Computed values

Compound	Symmetry	System	Functional	Result	observed
epsilon-FeSi	-	compare: elements	LDA	V0 (LDA) 10.42 A^3/atom; energy of formation ΔEf (DFT-LDA) -0.627 eV per atom; maximum atomic moment m_max within the LDA 0.00 μB	formation enthalpy = -78 kJ/mol
Al5C3N	P63mc	compare: mixture	LDA	V0 (LDA) 11.04 A^3/atom; energy of formation ΔEf (DFT-LDA) -0.436 eV per atom	volume = 11.22 Å³/atom (diffraction)